{"formula": "spinel FeCr2S4", "sg": "Fd-3m", "xc": "r2SCAN meta-GGA", "density of states within about 0.4 eV of the Fermi level [states/eV per atom]": 0.372, "spin polarisation near the Fermi level [%]": 99.25, "largest spin moment on one atom [μB]": 3.260, "expt.": "ordered moment 4.2 μB (powder, for Fe, neutron diffraction)"}
{"formula": "Ba2IrO4", "sg": "I4/mmm", "case": "P substituting for O (next to 1 Ir), 1 in 20", "xc": "DFT-LDA", "density of states within about 0.4 eV of the Fermi level [states/eV per atom]": 0.490}
{"formula": "LaNbInC", "sg": "P63mc", "case": "Al substituting for In, 25% Al", "xc": "rVV10", "density of states within about 0.4 eV of the Fermi level [states/eV per atom]": 0.659}
{"formula": "TiCoGa5", "sg": "P4/mmm", "case": "neutral Co-on-Ga antisite (12-fold site), 28-atom cell", "xc": "DFT (PBEsol)", "density of states within about 0.4 eV of the Fermi level [states/eV per atom]": 0.431}